Computed values

| Crystal | Symmetry | Case | experimental value | Method | Magnetic moment [μB/atom] |
|---|---|---|---|---|---|
| cubic Fe3NNi | #221 | -1.5% uniaxial strain along [110] | unstrained Fe3NNi (Pm-3m): saturation moment per atom 1.43 μB (powder) | DFT (PBEsol) | 1.5 |
| monoclinic HfS8VZr2 | #12 | - | - | revPBE | 0.1 |
| orthorhombic Co3Ga2Mn3N2 | #47 | - | - | DFT (PBE) | 0.2 |
| trigonal Co2Fe3Mn | #164 | +2% biaxial strain in the (10-10) plane, other dimensions held | - | DFT (PBEsol) | 2.2 |
| PtFe | Pm-3m | at 7.5 GPa | PtFe (P4/mmm) at ambient pressure: net moment 1.7 μB/atom | DFT-LDA | 1.7 |
| Fe3CoB4 | Pm | -0.75% biaxial strain in the (001) plane | - | DFT (PBE) | 0.4 |
| CdFeTe2 | P-4m2 | +3% biaxial strain in the (001) plane, other dimensions held | - | DFT (PBE) | 0.0 |
| Na8Cu3Mn2O10 | Cm | - | - | DFT (r2SCAN) | 0.5 |